Q: What does HSE06+D3(BJ) give for PtNO2F6 [Cmmm] (uniaxial [010] strain of +1.6%, laterally clamped)?
A: The net magnetic moment μ is 0.10 Bohr magnetons per atom.

Q: What does rev-vdW-DF2 give for PbO [P63mc]?
A: The volume is 21.6 Å³/atom.
When PbO (P4/nmm) is measured, the volume is 19.67 Å³/atom (182 K, diffraction).

Q: What does SevenNet-0 (machine-learned potential) give for PbCrF6 [R-3m]?
A: The volume is 13.4 Å³/atom.

Q: What does DFT-r2SCAN give for NaGaAsH [P63mc]?
A: The bulk modulus B_0 is 39 GPa.

Task: estimate the MACE-MPA-0 (machine-learned potential) result for In3GaAs3P [P4/mmm] ((001) plane strained biaxially by -1.2%).
Answer: volume 21.5 Å³/atom

Q: What does PET-OMAD-S (machine-learned potential) give for La4Ga3 [R-3]?
A: The arithmetic mean of the Voigt and Reuss shear moduli is 17.69 GPa, the aggregate Young's modulus Y (VRH) is 47.78 GPa, the C11 is 82.44 GPa, the C12 is 45.55 GPa, the C13 is 31.24 GPa and the C33 is 98.43 GPa.

Task: estimate the PBEsol+SOC result for Hf5Se4 [I4/m] (remark: doubtful).
Answer: density of electronic states g(E) within roughly 0.2 eV on either side of the Fermi level 0.436 states/eV per atom

Q: What does WC give for Li4HF3 [Pm-3m]?
A: The directionally averaged hole effective mass (harmonic mean) is 2.109 mₑ, the arithmetic mean of the Voigt and Reuss shear moduli is 51.46 GPa, the aggregate Young's modulus Y (VRH) is 120.9 GPa, the C11 is 117.8 GPa and the C12 is 34.04 GPa.

Q: What does PET-OMat-S (machine-learned potential) give for ScVIr6 [P4/mmm]?
A: The volume is 14.7 Å³/atom.

Task: estimate the PBEsol+SOC result for WTi2S6 [P-31m].
Answer: calculated E_g 0.00 eV

Task: estimate the DFT-r2SCAN result for NaTlBr2Cl2 [Cm].
Answer: CBM effective mass 0.52 mₑ

Task: estimate the DFT-HSE06 result for Zr2RuPt3Si4 [P-4m2] (at a pressure of 15 GPa).
Answer: density of electronic states g(E) within roughly 0.2 eV on either side of the Fermi level 0.247 states/eV per atom

Q: What does DFT-HSE06 give for Cd3Zn2STe4 [Cm]?
A: The calculated minimum direct band gap is 1.584 eV, the arithmetic mean of the Voigt and Reuss shear moduli is 18.84 GPa, the aggregate Young's modulus Y (VRH) is 49.65 GPa, the Hill-averaged Poisson ratio is 0.318, the polycrystalline longitudinal sound velocity is 3.583 km s⁻¹ and the polycrystalline transverse sound velocity is 1.852 km s⁻¹.

Q: What does HSE06+D3 give for C4H6N2Te2Si [Pmmn] (at 1 GPa)?
A: The unit-cell parameter a is 7.817 Å, the length of lattice vector b is 11.20 Å, the unit cell dimension c is 5.268 Å, the volumetric mass density is 2.631 g/cc, the mean nearest-neighbour distance is 1.270 Å and the mean Si-site bond distance (CN = 4) is 1.790 Å.

Q: What does DFT-r2SCAN give for ScPt2Ga [P4/mmm]?
A: The C33 is 337.8 GPa, the C44 is 44.50 GPa, the Hill-averaged Poisson ratio is 0.361, the polycrystalline longitudinal sound velocity is 4.265 km s⁻¹, the polycrystalline transverse sound velocity is 1.990 km s⁻¹ and the θ_D from the mean sound velocity is 263.1 K.

Task: estimate the DFT-r2SCAN result for ScInSi2O7 [Imma] ((001) plane strained biaxially by -2%).
Answer: strain energy E_s 14.21 meV/atom and mean in-plane stress (negative in compression) -12.02 GPa

Q: What does DFT-r2SCAN give for CrPd3 [I4/mmm] (at a pressure of 7.5 GPa)?
A: The density of electronic states g(E) within roughly 0.2 eV on either side of the Fermi level is 1.173 states/eV per atom, the spin polarization near the Fermi level is 67.68 % and the maximum atom-resolved spin moment is 3.437 μ_B.

Task: estimate the DFT-PBEsol result for MgZn3SeTe3 [P3m1] (constrained to the MgCd3SeTe3 lattice).
Answer: directionally averaged hole effective mass (harmonic mean) 0.167 mₑ, arithmetic mean of the Voigt and Reuss shear moduli 15.79 GPa, aggregate Young's modulus Y (VRH) 38.10 GPa, C11 41.08 GPa and C12 13.11 GPa

Task: estimate the WC result for Co2FeNi3 [P4/mmm].
Answer: net magnetic moment μ 1.29 Bohr magnetons per atom

Task: estimate the DD-r2SCANH+SOC result for CsRbK2Pt2Te4 [C2] ((010) plane strained biaxially by -1%).
Answer: calculated E_g 1.94 eV

Q: What does WC give for K2LiP [Cmcm]?
A: The E_f is -0.45 eV atom⁻¹.

Task: estimate the optPBE-vdW result for Hf3Zr3PtNi [R3].
Answer: density of electronic states g(E) within roughly 0.2 eV on either side of the Fermi level 1.233 states/eV per atom

Q: What does rSCAN give for MgVO3 [Cmcm] (-3% biaxial strain parallel to (010), zero out-of-plane strain)?
A: The calculated E_g is 1.79 eV.

Task: estimate the PET-OMat-S (machine-learned potential) result for Li2MnCl4 [I-4].
Answer: lowest zone-center optical phonon frequency (negative if imaginary) 77.19 cm^-1

Q: What does SevenNet-l3i5 (machine-learned potential) give for RuCu2Al3 [P-3m1]?
A: The volume is 13.3 Å³/atom.

Q: What does PET-MAD-S 1.6 (machine-learned potential) give for In6N3PAs2 [P3m1] (P3m1 ordering, 17% unlike pairs)?
A: The polycrystalline transverse sound velocity is 2.359 km s⁻¹ and the θ_D from the mean sound velocity is 285.4 K.

Task: estimate the rev-vdW-DF2 result for 1T-HfTe2.
Answer: density of electronic states g(E) within roughly 0.2 eV on either side of the Fermi level 0.293 states/eV per atom and average Fermi velocity 4.575 10⁵ m/s

Q: What does MACE-MPA-0 (machine-learned potential) give for Rh2Co3PtAl2 [Pmmm]?
A: The volume is 13.1 Å³/atom.

Q: What does TM give for IrN2 [P21/c] (-2.25% biaxial strain parallel to (100), zero out-of-plane strain)?
A: The calculated E_g is 0.41 eV.

Task: estimate the DFT-r2SCAN result for Ti2N2S [P-3m1].
Answer: density of electronic states g(E) within roughly 0.2 eV on either side of the Fermi level 0.034 states/eV per atom, arithmetic mean of the Voigt and Reuss shear moduli 86.76 GPa, aggregate Young's modulus Y (VRH) 224.4 GPa, C11 296.8 GPa, C12 144.4 GPa and C13 112.6 GPa

Task: estimate the DFT-HSE06 result for NaGaPH [P63mc].
Answer: onset of the high-absorption region (α ≥ 10/μm) 3.654 eV, reflectance (589 nm) 20.14 %, n(589 nm) 2.628, absorption index k at 589 nm 0.000, n(193 nm) 1.891 and absorption index k at 193 nm 1.824

Q: What does DFT-PBEsol give for CoVO4 [Cmmm] ((100) plane strained biaxially by -2%)?
A: The density of electronic states g(E) within roughly 0.2 eV on either side of the Fermi level is 0.475 states/eV per atom, the strain energy E_s is 15.68 meV/atom and the mean in-plane stress (negative in compression) is -14.19 GPa.